With DFT-r2SCAN, we obtain for orthorhombic TaNbB2 [No. 38] a ΔE_f of -0.87 eV atom⁻¹. Calculations on trigonal MnAt2 [No. 164] with r2SCAN+rVV10 yield a net spin moment of 0.00 μ_B/atom. Calculations on hexagonal BaGd4Si3O13 [No. 173] (site: Gd2) with PBEsol ΔSCF, scaled to measurement yield a first 4f-to-5d absorption energy E_abs of Ce(III) of 3.84 eV and an emission energy E_em of the 5d → 4f transition of Ce³⁺ of 3.44 eV. Calculations on orthorhombic K2CuZnAlTe4 [No. 23] with r2SCAN+rVV10 yield a net spin moment of 0.00 μ_B/atom. With DFT-HSE06, we obtain for AlPS4 [I-4] a calculated E_g (direct) of 3.82 eV, a density of 2.23 g/cc and a decomposition energy (negative if stable) of 40 meV per atom. Calculations on orthorhombic Nb2PdSe6 [No. 36] with r2SCAN+rVV10 yield a cell volume per atom of 22.7 A^3/atom. Calculations on monoclinic KBi3O5 [No. 7] with DFT-r2SCAN yield a ΔE_f of -1.31 eV atom⁻¹. Calculations on the (111) surface of β1-Cu3Al [Fm-3m] with DFT-r2SCAN yield an E_vac − E_F of 4.46 eV. Calculations on orthorhombic V7Ru8Ga7(010) [No. 65] with DFT-r2SCAN (remark: on (010), next to Ga) yield a kinetic barrier to dissociative adsorption of H2O gas with the r2SCAN meta-GGA of 0.14 eV, a r2SCAN E_act for H2O_ads dissociation of 0.42 eV, a H2O dissociation TS energy (r2SCAN) of 0.14 eV and a r2SCAN dissociative adsorption energy of H2O (adjacent fragments) of -0.99 eV. Calculations on orthorhombic Sr3Nb4O12 [No. 62] with DFT-r2SCAN yield a calculated E_gap of 0.00 eV. With DFT-r2SCAN, we obtain for triclinic Al7IrW12O48 [No. 1] (remark: the magnetic order is undecided) a highest magnetic moment on any atom of 0.37 μB, a magnetisation μ_0M of 0.02 T and an energy of the lowest non-ferromagnetic order relative to the ferromagnetic state of 0.0 meV per magnetic atom. Calculations on tetragonal Tl4TiO4(312) [No. 86] with r2SCAN+rVV10 yield a specific surface energy of 0.36 J m-2.